| Formula | Symmetry | System | Functional | Remark | Result | experiment |
|---|---|---|---|---|---|---|
| La<sub>3</sub>BeSbS<sub>7</sub> | P6<sub>3</sub> | evaluated at temperature T = 600 K | r2SCAN meta-GGA | - | single-grain lattice thermal conductivity κ<sub>l</sub> (a axis, 100 nm grain) 0.60 W/mK; lattice contribution to the thermal conductivity along b within one grain of size 100 nm 0.60 W/mK; phonon thermal conductivity in the c direction inside one 100 nm grain 0.73 W/mK | - |
| LaCoN3 | P-1 | - | HSE06 hybrid DFT | - | high-frequency dielectric constant 7.77; RI 2.79; optical anisotropy Δn 1.229; R (below E<sub>g</sub>) 0.223; optical polarizability 12.8 Å³ per formula unit | - |
| BaNb<sub>2</sub>O<sub>6</sub> | Pmma | - | r2SCAN meta-GGA | - | volume per atom 14.1 Å^3/atom | BaNb2O6 (P21/c): volume = 13.86 Å³/atom (diffraction) |
| ordered Sr<sub>0.25</sub>Ca<sub>0.75</sub>F<sub>2</sub> | Pm-3m | evaluated at temperature T = 600 K | r2SCAN meta-GGA | - | κ<sub>ph</sub> 2.9 W/mK; isotopically pure κ<sub>ph</sub> 2.9 W/mK; lattice thermal conductivity at a grain size of 100 nm 2.5 W/mK; thermal diffusivity of the lattice 1.0 mm²/s; isochoric heat capacity per unit volume 2.85 MJ/(m³ K); heat-capacity-weighted anharmonic linewidth (% of frequency) 7.4 | - |
| CdI2-type HfS<sub>2</sub> | - | - | r²SCAN+rVV10 | - | Hf c-axis RMS displacement at 298 K 0.121 Å; Hf RMS displacement ⊥ c at 298 K 0.075 Å; S c-axis RMS displacement at 298 K 0.099 Å; S RMS displacement ⊥ c at 298 K 0.085 Å | - |
| ordered Hg<sub>0.2</sub>Cd<sub>0.8</sub>Te | R3m | electrons as charge carriers | r²SCAN with spin–orbit coupling | The undoped crystal's own electrons and holes change the coefficient by 10 μV/K or more up to 10¹⁸ per cm³ at 900 K, and the second set's often at heavier doping and lower temperature too. Those values hang on the gap, and on giving electrons and holes the same relaxation time. r2SCAN usually makes a gap too narrow. HSE06 gives these bands a gap of 0.75 eV | thermoelectric power at 900 K and a carrier density of 1e+18 cm⁻³ -224 uV/K; thermoelectric power at 900 K and a carrier density of 1e+19 cm⁻³ -140 uV/K | - |
| Sr<sub>5</sub>Sn<sub>2</sub>As<sub>6</sub> | Pbam | evaluated at temperature T = 300 K | r²SCAN+rVV10 | - | κ<sub>ph</sub> 1.9 W/mK; isotopically pure κ<sub>ph</sub> 1.9 W/mK; lattice thermal conductivity at a grain size of 100 nm 1.4 W/mK; thermal diffusivity of the lattice 1.3 mm²/s; isochoric heat capacity per unit volume 1.39 MJ/(m³ K); heat-capacity-weighted anharmonic linewidth (% of frequency) 1.5 | - |
| SrMg<sub>2</sub>V<sub>2</sub>O<sub>8</sub> | I4<sub>1</sub>cd | evaluated at temperature T = 600 K | r2SCAN meta-GGA | - | κ<sub>ph</sub> 1.5 W/mK; isotopically pure κ<sub>ph</sub> 1.5 W/mK; lattice thermal conductivity at a grain size of 100 nm 1.4 W/mK; thermal diffusivity of the lattice 0.47 mm²/s; isochoric heat capacity per unit volume 3.09 MJ/(m³ K); heat-capacity-weighted anharmonic linewidth (% of frequency) 5.9 | - |
| C<sub>7</sub>H<sub>7</sub>LaN<sub>2</sub>O<sub>8</sub> | P-1 | electrons as charge carriers | HSE06 with spin–orbit coupling | The electrons are so heavy that they may hop rather than move in bands, which the calculation assumes | thermoelectric power at 600 K and a carrier density of 1e+18 cm⁻³ -722 uV/K; thermoelectric power at 600 K and a carrier density of 1e+19 cm⁻³ -524 uV/K; thermoelectric power at 600 K and a carrier density of 1e+20 cm⁻³ -324 uV/K; thermoelectric power at 600 K and a carrier density of 1e+21 cm⁻³ -115 uV/K | - |
| Ca<sub>4</sub>Nb<sub>2</sub>O<sub>9</sub> | P2<sub>1</sub>/c | - | r2SCAN meta-GGA | - | F<sub>vib</sub>(50 K) 62 meV per atom; F<sub>vib</sub>(100 K) 61 meV per atom; F<sub>vib</sub>(200 K) 52 meV per atom; F<sub>vib</sub>(298 K) 35 meV per atom; F<sub>vib</sub>(600 K) -53 meV per atom; F<sub>vib</sub>(1000 K) -227 meV per atom | - |
| orthorhombic perovskite YGaO<sub>3</sub> | - | electrons as charge carriers | r²SCAN with spin–orbit coupling | - | maximum power factor divided by relaxation time at room temperature 2.9 ×10¹⁰ W/(m K² s); maximum power factor divided by relaxation time at 600 K 7.9 ×10¹⁰ W/(m K² s); maximum power factor divided by relaxation time at 900 K 14 ×10¹⁰ W/(m K² s) | - |
| La<sub>3</sub>MoO<sub>6</sub> | R-3 | evaluated at temperature T = 600 K | r²SCAN+U | - | upper cut-off frequency enclosing 50% of the integrated spectral thermal conductivity κ(ω) 45 cm⁻¹; upper cut-off frequency enclosing 90% of the integrated spectral thermal conductivity κ(ω) 128 cm⁻¹ | - |